DFT results

Compound & Space group & System & Functional & Remark & Result & measured \\
\hline
Ni9SiSb2 & P4/mmm & neutral Sb-on-Si antisite, 48-atom cell, from the pure elements & GGA-PBEsol & - & ΔEf 1.55 eV & - \\
ScTiNi6 & P4/mmm & - & r²SCAN & - & a 3.623 Å; c-axis lattice parameter 7.246 Å; theoretical density 7.770 g/cm³; nearest-neighbor distance averaged over all atoms 2.522 Å; mean interatomic distance between nickel and its 12 nearest neighbouring atoms 2.562 Å & - \\
Sb3Te2Se2 & C2/m & - & HSE & - & DOS near EF (about ±0.2 eV) 0.341 states/eV per atom & - \\
V2Al & I4/mmm & neutral B interstitial, 27-atom cell, Al-rich & vdW-DF-cx & doubtful: it includes the strain energy of another functional's geometry & ΔEf 0.73 eV & - \\
HfSnS4 & C2/m & Cl substituting for S (next to 2 Hf and 1 Sn), 1 in 24 & vdW-DF3-opt2 & - & substitution energy -1.33 eV & - \\
In5Se8 & I-4m2 & substitutional Pb on the In site (PbIn) (6-fold site), site fraction 1/10 & HSE & doubtful: the average over energy may be far from the value at the Fermi level itself, and can even change the other way & DOS near EF (about ±0.4 eV) 0.570 states/eV per atom & - \\
Al2SnBr6 & R3 & - & HSE06+D3 & - & calculated band-gap energy 3.14 eV & - \\
RhLaBa2 & P4/nmm & - & r²SCAN & - & a 4.163 Å; c-axis lattice parameter 20.00 Å; theoretical density 4.949 g/cm³; nearest-neighbor distance averaged over all atoms 3.229 Å; minimum interatomic distance 2.903 Å & - \\
NbCs2Cl4I2(100) surface & I4/mmm & 3.9 Å thick film & GGA-PBEsol & - & specific surface energy 0.10 J/m2 & - \\
wurtzite HgTe & - & - & GGA-PBEsol & - & c44 11.43 GPa; Poisson's ratio from the Hill-averaged bulk and shear moduli 0.352; polycrystalline longitudinal elastic wave velocity vl 2.754 km/s; transverse acoustic velocity vT in polycrystalline form 1.317 km/s; θD from elastic constants 135.2 K & HgTe (F-43m): Poisson's ratio 0.344 (isotropic average of measured elastic constants), longitudinal speed of sound 2.76 km/s (298 K), Debye temperature 147.5 K \\
PtS & P42/mmc & substitutional Pd on the Pt site (PdPt), site fraction 1/16 & r²SCAN & - & a 3.495 Å; c-axis lattice parameter 6.116 Å; mean dopant–neighbour distance over the 4 closest atoms 2.333 Å; volume change per atom 0.064 % & - \\
tetragonal MoO2(110) surface & - & 6.5 Å thick film & r²SCAN & - & DOS near EF (about ±0.2 eV) 0.340 states/eV per atom; spin polarization near EF 99.45 %; maximum atom-resolved spin moment 1.335 Bohr magnetons & - \\